DFT results

Crystal; Symmetry; Case; Theory; Remark; Result; experiment
chalcopyrite cadmium tin phosphide; I-42d; +4.5% shear strain between [110] and [001]; HSE06; -; "mean distance to the nearest neighbour 2.523 Å; shortest distance from Sn to its first shell of neighbours 2.502 Å; longest distance from Sn to its first shell of neighbours 2.537 Å"; -
InMgCa; P4/nmm; -; PET-OMAD-S (machine-learned potential); -; volume 27.1 Å³/atom; -
cinnabar-type mercury telluride; -; +1.2% shear strain between [11-20] and [0001]; MACE-MPA-0 (machine-learned potential); -; lowest optical phonon at the zone centre (negative if imaginary) 23.48 cm⁻¹; -
GaAlB2N4; R3m; at 20 GPa; M11-L; -; theoretical smallest direct gap 4.477 eV; -
GaInCdSe2Te2; C2; at 1 GPa; LDA; -; theoretical band gap 0.87 eV; -
stannite SnHgCu2S4; -; -1.6% uniaxial strain along [100]; r2SCAN; -; "lattice constant c 11.00 Å; density 5.609 g/cm³; mean distance to the nearest neighbour 2.354 Å; shortest distance from S to its first shell of neighbours 2.304 Å; longest distance from S to its first shell of neighbours 2.567 Å; mean transverse strain 0.657 %"; unstrained SnHgCu2S4 (tetragonal, I-42m): c = 10.895 Å, density 5.56 g/cm³ (experimental density)
half-Heusler GaPtTa; -; -; PBEsol; -; "shear modulus (Hill average) 75.25 GPa; Young's modulus (Hill average) 199.9 GPa; elastic constant C11 260.7 GPa; elastic constant C12 160.1 GPa; elastic constant C44 98.62 GPa"; -
AlGa2N2As; P3m1; at 2 GPa; PBEsol; -; density of states within about 0.4 eV of the Fermi level 0.141 states/eV per atom; -
SnAg3F7; Cm; -; r2SCAN; -; "lowest optical phonon at the zone centre (negative if imaginary) 26.84 cm⁻¹; mean electronic relative permittivity 2.977; long-wavelength refractive index (mean over directions) 1.725"; -
CrNbN; P4/nmm; +2% uniaxial strain along [001]; HISS; without LO-TO splitting; highest zone-center phonon frequency 617 cm-1; -
AlV3; P4/mmm; -; WC; -; volume 13.7 Å³/atom; -
NbCa5O6; C2/m; +2.4% uniaxial strain along [100], other dimensions held; optB86b-vdW; -; theoretical band gap 0.00 eV; -
InFrTe2; P63/mmc; -; MS1; -; theoretical smallest direct gap 0.861 eV; -
InAuZr; F-43m; -1.5% biaxial strain in the (111) plane; LDA; -; "energy relative to the unstrained cell 7.979 meV/atom; mean in-plane stress, positive in tension -3.765 GPa"; -
Mg4RbSb3; P4/mmm; -; LC-ωPBE+SOC; -; lowest optical phonon at the zone centre (negative if imaginary) 40.09 cm⁻¹; -
AlGaIn3Sb5; Cm; -; HSE06; -; mean electron effective mass 0.04 m_e; -
ScInRb2S4; P2/m; -; r2SCAN; -; static dielectric constant 13.5; -
MnRuBi4; P2/m; -; HSE06; not the ground state; net magnetic moment 0.48 μB/atom; -
LaCaAsTe; R3m; on the lattice of CaLaAsSe; PBEsol; without LO-TO splitting; highest zone-center phonon frequency 232 cm-1; -
PdV2O6; C2/m; -; PBEsol; -; "transverse speed of sound in a polycrystal 2.059 km/s; elastic Debye temperature 280.7 K"; -
La2Mg; Cmcm; -; N12-SX; -; density of states within about 0.2 eV of the Fermi level 0.932 states/eV per atom; -
B20 NiSi; P213; -2.4% uniaxial strain along [111]; PET-OMat-S (machine-learned potential); -; volume 11.4 Å³/atom; unstrained NiSi (Pnma): volume 12.15 Å³/atom (diffraction)
InHg2AgSe4; I-42m; -; r2SCAN; -; volume 28.8 Å³/atom; -
TaNi; P4/nmm; +1.5% biaxial strain in the (001) plane; PBEsol; without LO-TO splitting; highest zone-center phonon frequency 222 cm-1; -
Ga2TiMg; P4/mmm; +0.8% uniaxial strain along [001]; PBEsol; without LO-TO splitting; highest zone-center phonon frequency 325 cm-1; -
In2PbCl6; R3; -; PET-OMat-S (machine-learned potential); -; formation energy -1.26 eV/atom; -
BiBa2SbO6; C2/m; +2% uniaxial strain along [100]; PET-OMat-S (machine-learned potential); -; volume 16.4 Å³/atom; unstrained BiBa2SbO6 (C2/m): volume 15.54 Å³/atom (diffraction)
In2Al5As5P2; R3m; -; HISS+SOC; -; theoretical band gap 1.69 eV; -
AlGaScN3; P3m1; +0.75% biaxial strain in the (0001) plane; PBEsol; -; "energy relative to the unstrained cell 1.697 meV/atom; mean in-plane stress, positive in tension 4.126 GPa"; -
CaZn2Ag2; I4/mmm; -; PBEsol; -; "elastic constant C33 103.5 GPa; elastic constant C44 27.00 GPa; Drude plasma energy (mean over directions) 6.534 eV; Drude plasma energy (in the basal plane) 6.398 eV; Drude plasma energy (along c) 6.798 eV; resistivity times mean free path, ρλ (mean over directions) 10.27 10⁻¹⁶ Ω m²"; -
B2 PdMn; Pm-3m; +1.2% biaxial strain in the (001) plane; MACE-MPA-0 (machine-learned potential); not the ground state; "energy relative to the unstrained cell 1.030 meV/atom; mean in-plane stress, positive in tension 0.958 GPa"; -
Al8CuAgW2; P312; -; r2SCAN; -; "lattice constant a 4.957 Å; lattice constant c 8.552 Å; density 6.887 g/cm³; mean distance to the nearest neighbour 2.670 Å"; -